compound & space group & case & functional & result & experimental value \\
\hline
TiS3 (titanium trisulfide) & P21/m, no. 11 & Mn at the S position (site 1 of 3), 1 in 24 & r2SCAN+rVV10 & lattice parameter along the a axis 4.995 angstrom; unit-cell parameter b 3.402 angstrom; unit-cell edge length c 8.914 angstrom; average nearest-neighbor distance at the doped site 2.304 angstrom; ΔV_atom/V_atom 1.196 % & - \\
IrCa4O6 & R-3c, no. 167 & Sn at the Ir position, 1 in 4 & DFT (r2SCAN) & lattice parameter along the a axis 9.367 angstrom; unit-cell edge length c 11.19 angstrom; ⟨dNN⟩ (dopant site, 6-fold coordination) 2.066 angstrom; ΔV_atom/V_atom 1.406 % & - \\
NbS (niobium monosulfide) & P3m1, no. 156 & Lu at the Nb position, 1 in 18 & DFT (r2SCAN) & lattice parameter along the a axis 3.313 angstrom; unit-cell edge length c 3.323 angstrom; ⟨dNN⟩ (dopant site, 6-fold coordination) 2.579 angstrom; ΔV_atom/V_atom 1.282 % & - \\
Al4NP3 & Amm2, no. 38 & Zn at the Al position (next to 4 P), 1 in 24 & DFT (r2SCAN) & lattice parameter along the a axis 3.655 angstrom; unit-cell parameter b 7.402 angstrom; unit-cell edge length c 10.37 angstrom; ⟨dNN⟩ (dopant site, 4-fold coordination) 2.272 angstrom; ΔV_atom/V_atom -0.421 % & - \\
ordered Zr0.75Hf0.25O2 & Pmm2, no. 25 & N at the O position (site 1 of 6), 12.5% N & DFT (r2SCAN) & lattice parameter along the a axis 3.442 angstrom; unit-cell parameter b 7.719 angstrom; unit-cell edge length c 5.175 angstrom; ⟨dNN⟩ (dopant site, 2-fold coordination) 2.140 angstrom; ΔV_atom/V_atom 2.158 % & - \\
Ti5Ge3 & P63/mcm & Ru substituting for Ge, 1 in 12 & DFT (r2SCAN) & lattice parameter along the a axis 7.543 angstrom; unit-cell edge length c 5.206 angstrom; ⟨dNN⟩ (dopant site, 11-fold coordination) 2.717 angstrom; ΔV_atom/V_atom 0.009 % & - \\
In3AgP2Se2 & P-4m2, no. 115 & Tl at the In position (next to 4 P), 1 in 12 & DFT (r2SCAN) & lattice parameter along the a axis 4.203 angstrom; unit-cell edge length c 12.23 angstrom; ⟨dNN⟩ (dopant site, 4-fold coordination) 2.609 angstrom; ΔV_atom/V_atom 0.443 % & - \\
MnCl2Br2 & P-1 & Nb substituting for Mn, 1 in 6 & r2SCAN+rVV10 & lattice parameter along the a axis 6.013 angstrom; unit-cell parameter b 6.922 angstrom; unit-cell edge length c 6.957 angstrom; ⟨dNN⟩ (dopant site, 6-fold coordination) 2.434 angstrom; ΔV_atom/V_atom 2.803 % & - \\
double perovskite UMgBa2O6 & - & K at the Ba position, 1 in 8 & DFT (r2SCAN) & lattice parameter along the a axis 8.375 angstrom; ⟨dNN⟩ (dopant site, 12-fold coordination) 3.013 angstrom; ΔV_atom/V_atom -0.561 % & - \\
ST12 germanium & - & substitutional Mg atom (site 1 of 2), 1 in 48 & DFT (r2SCAN) & lattice parameter along the a axis 5.985 angstrom; unit-cell edge length c 7.052 angstrom; ⟨dNN⟩ (dopant site, 4-fold coordination) 2.650 angstrom; ΔV_atom/V_atom 0.695 % & - \\
ordered Mg0.5Cd0.5S0.5Te0.5 & P3m1, no. 156 & - & DFT (PBEsol) & lattice parameter along the a axis 4.322 angstrom; unit-cell edge length c 21.02 angstrom & - \\
SrMgGe & Pnma & - & DFT (r2SCAN) & lattice parameter along the a axis 7.841 angstrom; unit-cell parameter b 4.608 angstrom; unit-cell edge length c 8.558 angstrom; density ρ 3.965 g/cm³; ⟨dNN⟩ 2.952 angstrom; shortest interatomic distance d_min 2.801 angstrom & a = 7.8, b = 4.56, c = 8.55 Å (on the paper's own axes) \\
AuPd5 & P4/mmm, no. 123 & - & DFT (r2SCAN) & lattice parameter along the a axis 2.787 angstrom; unit-cell edge length c 11.85 angstrom; density ρ 13.15 g/cm³; ⟨dNN⟩ 2.764 angstrom; average distance from Au to its 12 nearest neighbors 2.831 angstrom & - \\
ordered Ta0.5Nb0.5Mo & P4/mmm, no. 123 & - & DFT (r2SCAN) & lattice parameter along the a axis 3.216 angstrom; unit-cell edge length c 6.436 angstrom & - \\
diamond cubic silicon & - & substitutional Re atom, 1 in 32 & DFT (r2SCAN) & lattice parameter along the a axis 5.445 angstrom; ⟨dNN⟩ (dopant site, 4-fold coordination) 2.368 angstrom; ΔV_atom/V_atom 0.289 % & - \\
SnTa4C2As & P-6m2, no. 187 & - & DFT (r2SCAN) & lattice parameter along the a axis 3.298 angstrom; unit-cell edge length c 12.69 angstrom & - \\